First-principles data

With SevenNet-0 (machine-learned potential), we obtain for Ni2Ge (Pnma, no. 62) a mean atomic volume of 11.9 A^3/atom. Calculations on SnSiGe2 (P3m1, no. 156) (+1.2% axial strain in the [11-20] direction) with GGA-PBE yield a mean atomic volume of 26.1 A^3/atom. As measured, GaP (F-43m) has a volume of 20.24 Å³/atom (diffraction). Calculations on rock-salt GaP (Fm-3m) with r²SCAN yield a mean atomic volume of 16.9 A^3/atom. With GGA-PBE, we obtain for IrCu2 (P-3m1, no. 164) (-4.5% isotropic strain within the (0001) plane) a mean atomic volume of 12.3 A^3/atom. With GGA-PBEsol, we obtain for NaLiFe2F6 (Amm2, no. 38) (spin-unpolarized) a mean atomic volume of 10.0 A^3/atom. With GGA-PBEsol, we obtain for CoCuAl3 (I4mm, no. 107) (-2% isotropic strain within the (001) plane) a mean atomic volume of 12.8 A^3/atom. In experiments on GeO2 (P42/mnm), the volume is 9.26 Å³/atom (diffraction). With CHGNet 0.3.0 (machine-learned potential), we obtain for β-quartz GeO2 (P6_222, no. 180) a mean atomic volume of 16.8 A^3/atom. With GGA-PBE, we obtain for Tl2Ga2SeTe3 (Fmm2, no. 42) a mean atomic volume of 31.3 A^3/atom.